First-principles data

We ran LDA on BeZnGe2N4 in I-4 (remark: doubtful: it includes the strain energy of another functional's geometry) and found that its ΔH_f is -0.67 eV/atom.
When K2Ag4BiAs in Pmm2 is calculated with PBEsol, the ΔH_f is -0.10 eV/atom.
We ran HSE06 on Nb3Cr in P4/mmm (remark: without LO-TO splitting) and found that its highest phonon wavenumber at q = 0 (without LO–TO splitting) is 290 1/cm.
We ran PBEsol on CoPdAu2In in P3m1 (remark: not the ground state; without LO-TO splitting) and found that its highest phonon wavenumber at q = 0 (without LO–TO splitting) is 219 1/cm.
When RbYIn2F6 in R3 (under 1.5 GPa) is calculated with HSE06 (remark: without LO-TO splitting), the highest phonon wavenumber at q = 0 (without LO–TO splitting) is 455 1/cm.
When KMg2Cd2P3 in R-3m is calculated with HSE06, the length of lattice vector a is 4.323 Å, the cell length c is 35.47 Å, the density ρ is 3.517 g cm⁻³ and the average nearest-neighbour interatomic distance is 2.657 Å.
When ZnAlBO4 in I-4 (+0.8% (001) biaxial strain) is calculated with vdW-DF3-opt1, the strain energy per atom is 0.633 meV/atom and the average in-plane stress (tensile positive) is 1.445 GPa.
When Au2LiZn4 in R-3m is calculated with LDA (remark: doubtful: it includes the strain energy of another functional's geometry), the ΔH_f is -0.18 eV/atom.
We ran WC on BaCaZnAs2 in Cmc21 (remark: doubtful: it includes the strain energy of another functional's geometry) and found that its ΔH_f is -1.00 eV/atom.
We ran HSE06 on ZrV3C4 in Pm-3m and found that its compression modulus is 298 GPa.
When Li4SO3H4 in Pm is calculated with LDA (remark: doubtful: it includes the strain energy of another functional's geometry), the ΔH_f is -1.54 eV/atom.
When CuGaCl4 in I-4 is calculated with MACE-MPA-0 (machine-learned potential) (remark: without LO-TO splitting), the highest phonon wavenumber at q = 0 (without LO–TO splitting) is 326 1/cm.
We ran HSE06 on Nb2TiSiC4 in P3m1 and found that its ΔH_f is -0.05 eV/atom.
When CsLiS in P4/nmm is calculated with HSE06, the theoretical smallest valence-to-conduction band gap at the same k-point is 3.662 eV.
We ran PBEsol on BaCaPt2N2 in P-4m2 and found that its ΔH_f is -0.75 eV/atom.
When CoPt8 in I4/mmm is calculated with r²SCAN, the wavenumber of the lowest-lying optical phonon at the Brillouin zone centre (negative if imaginary) is 92.58 1/cm.
When In5GaAs2Bi4 in C2 is calculated with r²SCAN, the theoretical energy gap is 0.00 eV.
We ran MACE-MPA-0 (machine-learned potential) on SrNiCuGa in R3m and found that its compression modulus is 50 GPa.
When In6SbAs5 in Cm is calculated with PBEsol, the ΔH_f is -0.05 eV/atom.
As measured, unstrained Cu2HgGeS4 (I-42m) has a volume of 19.84 Å³/atom (diffraction). We ran HSE06 on stannite-type Cu2HgGeS4 (+1% (110) biaxial strain) and found that its mean atomic volume is 20.4 Å^3/atom.
When Al4As2PSb in I-4 is calculated with GFN1-xTB (tight binding), the wavenumber of the lowest-lying optical phonon at the Brillouin zone centre (negative if imaginary) is 43.84 1/cm.
When Mg4IrPdIn2 in P-6m2 is calculated with MACE-MPA-0 (machine-learned potential), the elastic constant C44 is 24.07 GPa, the Poisson's ratio from the Hill-averaged bulk and shear moduli is 0.340, the longitudinal wave velocity of the polycrystalline aggregate is 4.041 km/s, the speed of sound (shear waves, polycrystal) is 1.988 km/s and the Θ_D (elastic) is 244.5 K.
When Al2SeSBr2 in P-1 is calculated with optB88-vdW, the ΔH_f is -1.34 eV/atom.
We ran PET-OMat-S (machine-learned potential) on SrNiLiGa in R3m and found that its wavenumber of the lowest-lying optical phonon at the Brillouin zone centre (negative if imaginary) is 77.89 1/cm.